DFT results

DFT (PBE) run on Cu3Al [Pmmn, #59] finished: V/N = 12.5 Å^3/atom
DFT (PBEsol) run on rock-salt CaSe finished: isotropic shear modulus μ (Hill approximation) = 34.69 GPa, E_VRH = 85.16 GPa, C11 = 118.6 GPa, C12 = 18.83 GPa, C44 = 27.10 GPa, isotropic Poisson ratio (VRH) = 0.228
MACE-MPA-0 (machine-learned potential) run on ordered MgIn1.5Al0.5O4 [R-3m, #166] finished: V/N = 12.3 Å^3/atom
DFT-LDA run on (0 0 1)-oriented CsSbO2 surface [C2/c, #15], d_slab = 7.1 Å finished: electron affinity χ = 2.21 eV
HSE06@PBE run on 4H-ZnSe [P63mc] finished: theoretical band gap = 2.34 eV [experiment: ZnSe (zincblende, F-43m): band gap 2.82 eV (0 K)]
vdW-DF-C09 run on (1 0 0)-oriented ordered Al0.2Sc0.8N surface [I4/m, #87], d_slab = 13.9 Å finished: IP = 3.50 eV
DFT (PBEsol) run on (1 0 0)-oriented BaAl4 surface [I4/mmm, #139], d_slab = 9.0 Å finished: vacuum work function = 3.53 eV
PET-OMat-S (machine-learned potential) run on HP3-SiS2, S_i^0 defect, sulfur-rich, 24 atoms/cell finished: E_f = 1.39 eV
DFT (PBE) run on rhombohedral BiFeO3, Sn_Bi defect, 1 of 6 replaced finished: lattice parameter a = 5.574 Å, lattice parameter c = 14.11 Å, average distance from the dopant site to its 6 nearest neighbors = 2.162 Å, volume change per atom = -1.212 %
r2SCAN+D3(BJ) run on NbWMo2Se8 [Pmm2, #25] finished: N(E) within ~0.4 eV of EF = 0.255 states/eV per atom
r2SCAN meta-GGA run on (11-20)-oriented ordered Sn2.5Ge0.5C2 surface [R3m, #160], d_slab = 7.5 Å finished: surface energy per unit area = 1.17 J m⁻²
DFT (PBEsol) run on marcasite FeTe2 [Pnnm, #58] (remark: doubtful) finished: ΔHf = -0.26 eV atom⁻¹ [experiment: formation enthalpy -17.2 kcal/mol (298 K)]
DFT (PBE) run on Cr3AlO4Cl4, neutral Cr vacancy (6-fold site) in a sheet, 24-atom cell, from the pure elements (remark: doubtful: it includes the strain energy of another functional's geometry) finished: E_f = 4.66 eV
r2SCAN meta-GGA run on Hf3As2S3 [P-62m, #189], As_S^0 defect, cell size N_atoms = 24 finished: N(E) within ~0.4 eV of EF = 0.193 states/eV per atom
DFT (PBEsol) run on ZrTiO4 [I-4m2], Bi substituting for Ti, under -1% of biaxial strain in the (001) plane, 1 in 5 finished: lattice parameter a = 3.848 Å, lattice parameter c = 10.64 Å, average distance from the dopant site to its 6 nearest neighbors = 2.189 Å, volume change per atom = 3.811 %
DFT (PBEsol) run on ordered W0.5Mo0.5Ge0.5Si1.5 [P4mm, #99] finished: V/N = 13.7 Å^3/atom
r2SCAN meta-GGA run on L10 FeNi [P4/mmm], (110) surface, 5.2 Å film finished: vacuum work function = 4.68 eV
rev-vdW-DF2 run on PtGeSb2Te5 [P3m1], Sn substituting for Sb (site 1 of 2), 25% Sn finished: N(E) within ~0.4 eV of EF = 0.486 states/eV per atom
PET-OMat-S (machine-learned potential) run on ordered W0.5Mo0.5Te0.5S1.5, 2D sheet finished: mixing energy relative to isostructural WMoTe4 and WMoS4 sheets = -32.68 meV atom⁻¹
TPSS run on (1 1 0)-oriented ordered LiCl0.5Br0.5 surface [P4/mmm, #123], d_slab = 10.7 Å (remark: doubtful: it includes the strain energy of another functional's geometry) finished: surface energy per unit area = 0.08 J m⁻²
DFT-LDA run on Sr2TiMnO6 [I4/m, #87], Mn_Ti^0 defect, cell size N_atoms = 40 finished: net spin magnetisation per cell = 15 μ_B, largest local spin magnetic moment μ_spin = 2.276 μ_B
PBEsol+U run on AlVO4 [I-4m2], (100) surface, 5.5 Å film (remark: doubtful: it includes the strain energy of another functional's geometry) finished: surface energy per unit area = 0.87 J m⁻²
DFT (PBE) run on (1 1 0)-oriented cubic GaP surface, d_slab = 5.8 Å finished: theoretical band gap = 0.55 eV [experiment: bulk GaP (F-43m): band gap 2.26 eV (300 K)]
DFT (PBE) run on YGaAl2N4 [P3m1, #156], V_N^0 defect (next to 1 Al), cell size N_atoms = 32 finished: net spin magnetisation per cell = 0.999 μ_B, largest local spin magnetic moment μ_spin = 0.171 μ_B